Formula, Symmetry, Method, Cell volume per atom [Å^3/atom], experiment
In4Al2P5As, Pm, DFT (PBEsol), 24.0, -
Al3InSb4, P-43m, PET-OMAD-S+D3(BJ) (machine-learned potential), 29.4, -
ordered LiAgSnSb1.5As0.5, Fmm2, PBE+D3, 26.5, -
quartz (SiO2), P3221, DFT (PBEsol), 12.9, volume 12.55 Å³/atom (diffraction)